Calculated properties

KAgC2 [P4/mmm, No. 123], (1 1 0) surface, thickness t = 12.0 Å | PBEsol | E_vac − E_VBM: 5.23 eV
HfTiNbMn3 [I4/mmm] | PBEsol+DMFT | maximum PM-phase persistent d-shell moment: 1.359 Bohr magnetons | maximum equal-time d-shell moment: 2.373 Bohr magnetons | quasiparticle mass enhancement: 1.876
Ca2CdAsSb [Cmc2_1, No. 36] | BLYP | calculated minimum direct energy gap: 0.752 eV
Cs2TaBr6 [Fm-3m] | r²SCAN | formation enthalpy: -1.66 eV atom⁻¹
SrCuBi [P4/nmm, No. 129] | r²SCAN+rVV10 (remark: doubtful: it includes the strain energy of another functional's geometry) | formation enthalpy: -0.56 eV atom⁻¹
In2AlAs3 [C222_1, No. 20] | PET-OMAD-S (machine-learned potential) | volume: 26.3 A^3/atom
ordered Hf0.5Zr0.5Ta2 [F-43m, No. 216] | TPSS | density of states within about 0.4 eV of the Fermi energy: 1.858 states/eV per atom
IrCo7Ni2 [C2/m, No. 12], (1 0 0) surface, thickness t = 18.7 Å | LDA | total magnetic moment per atom: 1.24 μ_B/atom
YAgAl [P-6m2], neutral Y-on-Ag antisite, 36-atom cell | OFR2 | density of states within about 0.4 eV of the Fermi energy: 0.607 states/eV per atom
Sr2SnO4 [Cmce], Ir substituting for Sn, 1 in 4 | PET-OMat-S (machine-learned potential) | ΔE_sub: 3.33 eV
Ti8ZnSb2 [C2/m], (001) surface, 19.1 Å film | r²SCAN | specific surface energy: 1.51 J m-2
ZrCrAlC [P-6m2, No. 187], (11-20) surface, thickness t = 6.1 Å | HSE06 | density of states within about 0.2 eV of the Fermi energy: 0.289 states/eV per atom | spin polarization near the Fermi level: -9.65 % | maximum local spin moment: 2.499 Bohr magnetons
tetragonal lanthanum vanadate, H(O) center, 12.5% H-doped | DD-r²SCANH | calculated largest E_g near the Fermi energy: 4.046 eV | calculated energy gap between occupied and unoccupied states: 4.046 eV | total spin magnetic moment of the cell: 1 Bohr magnetons | maximum local spin moment: 0.771 Bohr magnetons [experiment: undoped LaVO4 (monoclinic monazite, P21/c): band gap = 3.5 eV (powder)]
BaSrPdAg [F-43m, No. 216], V(Ag)^{0} center, 32-atom simulation cell | HSE06 | density of states within about 0.4 eV of the Fermi energy: 0.484 states/eV per atom
Cs2WOBr5 [I4mm, No. 107] | PBEsol (remark: doubtful: the average over energy may be far from the value at the Fermi level itself, and can even change the other way) | density of states within about 0.4 eV of the Fermi energy: 0.275 states/eV per atom
Hf2IrSi2 [Immm, No. 71], (1 0 0) surface, thickness t = 5.6 Å | HSE12+SOC | electron work function: 4.31 eV